Crystal & Symmetry & Case & measured & Method & Remark & Result \\
\hline
KSrCO$_{3}$F & P$\bar{6}$m2, no. 187 & - & - & r2SCAN meta-GGA & - & conduction-band effective mass 0.61 m₀ \\
Y$_{6}$ScGaN$_{8}$ & P2/m, no. 10 & -1.2% biaxial strain parallel to (001) & - & PET-OMAD-S (machine-learned potential) & - & atomic volume 13 Å³/atom \\
HfTa$_{3}$Si$_{2}$Ge$_{2}$ & Pm, no. 6 & - & - & optB86b-vdW & - & enthalpy of formation -0.3 eV atom⁻¹ \\
Ru$_{4}$GeSi$_{3}$ & R3, no. 146 & - & - & DFT (PBEsol) & - & cell length a 6.659 Å; lattice parameter c 8.259 Å; mass density 8.814 g cm⁻³; average nearest-neighbor distance 2.398 Å; shortest Si–neighbor distance in the first coordination shell 2.389 Å; longest center-to-vertex distance in the Si coordination polyhedron 2.969 Å \\
TiSiC$_{2}$ & P3m1, no. 156 & - & - & DFT (PBEsol) & without LO-TO splitting & highest phonon wavenumber at q = 0 (without LO–TO splitting) 804 cm^-1 \\
rock-salt hafnium nitride & - & - & volume = 11.53 Å³/atom (diffraction) & revPBE & - & atomic volume 12 Å³/atom \\
B20 nickel monosilicide & - & - & - & DFT (PBEsol) & - & DOS at the Fermi level 0.311 states/eV per atom; relative energy E$_{rel}$ (reference: Pnma structure) 85.42 meV atom⁻¹ \\
gamma-dicalcium silicate & - & +2% biaxial strain parallel to (100) & - & DFT (PBEsol) & doubtful & direction-averaged hole mass m$_{h}$ (harmonic mean) 3.810 m₀ \\
YSc$_{4}$GaN$_{6}$ & C2, no. 5 & - & - & SevenNet-l3i5 (machine-learned potential) & - & bulk modulus 194 GPa \\
rutile molybdenum dioxide & - & initial structure: rutile & - & r2SCAN meta-GGA & - & net magnetization 0.7 μB/atom \\
BiSbS3 & - & sheet, -1.6% biaxial strain in its plane & - & r2SCAN meta-GGA & doubtful & ionization energy 6.3 eV \\
TiVO$_{4}$ & I$\bar{4}$m2, no. 119 & initial structure: F$_{222}$ & - & SCAN & doubtful: it includes the strain energy of another functional's geometry & enthalpy of formation -3.0 eV atom⁻¹ \\
InGaAl₂N₄ & P3m1, no. 156 & - & - & DFT-LDA & - & calculated band gap 1.0 eV \\
HfWO$_{4}$ & P2$_{1}$, no. 4 & ε_[100] = +2.4%, uniaxial & - & r2SCAN meta-GGA & - & longest center-to-vertex distance in the W coordination polyhedron 2.159 Å; mean strain normal to the load axis -0.678 % \\
ZrTaTi$_{2}$Si$_{4}$ & Pmmm, no. 47 & - & - & r2SCAN meta-GGA & - & density of electronic states g(E) within roughly 0.2 eV on either side of the Fermi level 0.505 states/eV per atom \\
CsYHgSe$_{3}$ & Cmcm, no. 63 & - & volume = 30.65 Å³/atom (153 K, diffraction) & DFT-LDA & - & atomic volume 29 Å³/atom \\
2H-cadmium iodide & - & - & - & PBE+D3 & - & relative energy E$_{rel}$ (reference: R3m structure) -1.86 meV atom⁻¹ \\
NbAs & P63/mmc & - & NbAs (I41md): volume = 17.39 Å³/atom (diffraction) & TPSS & - & atomic volume 18 Å³/atom \\
HfZrSe$_{4}$ & P$\bar{3}$m1, no. 164 & -1% biaxial strain parallel to (0001) & - & PBE+D3(BJ) & - & strain component in the direction normal to (0001) 0.400 % \\
KNaNiF$_{4}$ & Fmm2, no. 42 & -1.5% biaxial strain parallel to (001) & - & CHGNet 0.3.0 (machine-learned potential) & - & atomic volume 14 Å³/atom \\
Sb$_{4}$Al$_{2}$P$_{3}$As$_{3}$ & P3m1, no. 156 & pressure: 3 GPa & - & PBE+D3(BJ) & - & atomic volume 25 Å³/atom \\
NiHfNb$_{2}$O$_{8}$ & P2, no. 3 & - & - & PBE+U & - & net magnetization 0.2 μB/atom \\
C14 Fe$_{2}$W & - & - & - & DFT (PBEsol) & doubtful & density of electronic states g(E) within roughly 0.4 eV on either side of the Fermi level 1.168 states/eV per atom; spin polarization near the Fermi level 6.57 %; highest spin magnetic moment among all atomic sites 1.023 μB \\
B$_{3}$P$_{2}$As & Imm2, no. 44 & - & - & r2SCAN meta-GGA & doubtful & conduction-band effective mass 0.30 m₀ \\
boron nitride & P6$_{3}$/mmc, no. 194 & atoms initially in the NiAs-type arrangement & BN (hexagonal (h-BN), P63/mmc): smallest direct gap = 6.45 eV (film, doped, 300 K, photocurrent excitation spectroscopy) & r2SCAN meta-GGA & - & calculated lowest direct band-gap energy E$_{dir}$ 5.380 eV \\
Hf$_{3}$P$_{2}$S$_{3}$ & P$\bar{6}$2m, no. 189 & - & - & MACE-MPA-0 (machine-learned potential) & - & bulk modulus 102 GPa \\
ZrTiN$_{2}$ & C2/m, no. 12 & ε_[001] = -3%, uniaxial & - & r2SCAN meta-GGA & - & atomic volume 11 Å³/atom \\
HgZnS$_{2}$ & P3m1, no. 156 & -3% biaxial strain parallel to (0001) & - & PET-OMat-S (machine-learned potential) & - & energy relative to the unstrained structure 13.07 meV atom⁻¹; mean in-plane stress (negative in compression) -3.074 GPa \\
Na$_{6}$PBi & P$\bar{6}$m2, no. 187 & +2.25% biaxial strain parallel to (0001) & - & PET-OMAD-S (machine-learned potential) & - & energy relative to the unstrained structure 4.507 meV atom⁻¹; mean in-plane stress (negative in compression) 1.135 GPa \\
AlInGa2Zn2O8 & Pm & -0.5% uniaxial strain along [100] & - & DFT (PBEsol) & - & energy relative to the unstrained structure 0.167 meV atom⁻¹; tension-positive uniaxial stress -0.867 GPa \\
Ni$_{2}$GeSi & Pmc2$_{1}$, no. 26 & - & - & DFT (PBE) & - & DOS at the Fermi level 0.283 states/eV per atom \\
Zr$_{2}$NbGe$_{6}$ & C222, no. 21 & at the lattice parameters of Ta$_{2}$NbGe$_{6}$ & - & DFT-LDA & - & density of electronic states g(E) within roughly 0.2 eV on either side of the Fermi level 0.274 states/eV per atom \\